{"formula": "NbAg5Sn2", "sg": "Pmm2", "xc": "MACE-MPA-0 (machine-learned potential)", "remark": "without LO-TO splitting", "highest-frequency Γ mode without LO–TO splitting [cm-1]": 157}
{"formula": "SnSrCa₂F₈", "sg": "No. 99", "xc": "SevenNet-0+D3(BJ) (machine-learned potential)", "remark": "without LO-TO splitting", "highest-frequency Γ mode without LO–TO splitting [cm-1]": 490}
{"formula": "wurtzite GaAs", "case": "-2.4% uniaxial strain along [1-100], other dimensions held", "xc": "PBEsol", "remark": "without LO-TO splitting", "highest-frequency Γ mode without LO–TO splitting [cm-1]": 278, "measured": "GaAs (P63mc): highest zone-centre phonon 267 cm⁻¹ (nanostructure, Raman scattering at room temperature)"}
{"formula": "hexagonal ZnTe", "sg": "No. 186", "case": "-3% uniaxial strain along [0001], other dimensions held", "xc": "PET-OMat-S+D3(BJ) (machine-learned potential)", "remark": "without LO-TO splitting", "highest-frequency Γ mode without LO–TO splitting [cm-1]": 198, "measured": "unstrained ZnTe (F-43m): highest zone-centre phonon 176.8 cm⁻¹ (inelastic neutron scattering at room temperature)"}
{"formula": "CaIn2Si2", "sg": "P4mm", "xc": "PBEsol", "remark": "without LO-TO splitting", "highest-frequency Γ mode without LO–TO splitting [cm-1]": 327}
{"formula": "TiSnO₂Se", "sg": "No. 25", "xc": "SevenNet-0 (machine-learned potential)", "remark": "doubtful: it relaxed to a cell whose proportions differ from the given one's by over 8%; without LO-TO splitting", "highest-frequency Γ mode without LO–TO splitting [cm-1]": 830}
{"formula": "ordered AlSe₀.₅S₀.₅", "case": "ultrathin sheet, +3% biaxial strain in its plane", "xc": "PET-OMat-S (machine-learned potential)", "remark": "without LO-TO splitting", "highest-frequency Γ mode without LO–TO splitting [cm-1]": 440}
{"formula": "CuPt-ordered In2AsSb", "sg": "R3m", "xc": "PBEsol", "remark": "without LO-TO splitting", "highest-frequency Γ mode without LO–TO splitting [cm-1]": 203}
{"formula": "PbAl2ZrO6", "sg": "P4/mmm", "xc": "SevenNet-0 (machine-learned potential)", "remark": "without LO-TO splitting", "highest-frequency Γ mode without LO–TO splitting [cm-1]": 852}
{"formula": "sphalerite (ZnS)", "case": "+3% biaxial strain in the (001) plane, other dimensions held", "xc": "PBE+D3", "remark": "without LO-TO splitting", "highest-frequency Γ mode without LO–TO splitting [cm-1]": 256, "measured": "unstrained ZnS (F-43m): highest zone-centre phonon 277 cm⁻¹ (Raman scattering at room temperature)"}
{"formula": "delta-WN", "sg": "P-6m2", "case": "+3.6% uniaxial strain along [1-100]", "xc": "PBE", "remark": "without LO-TO splitting", "highest-frequency Γ mode without LO–TO splitting [cm-1]": 455}
{"formula": "Zn₂CdO₃", "sg": "No. 44", "case": "+1.5% biaxial strain in the (001) plane", "xc": "PBEsol", "remark": "without LO-TO splitting", "highest-frequency Γ mode without LO–TO splitting [cm-1]": 522}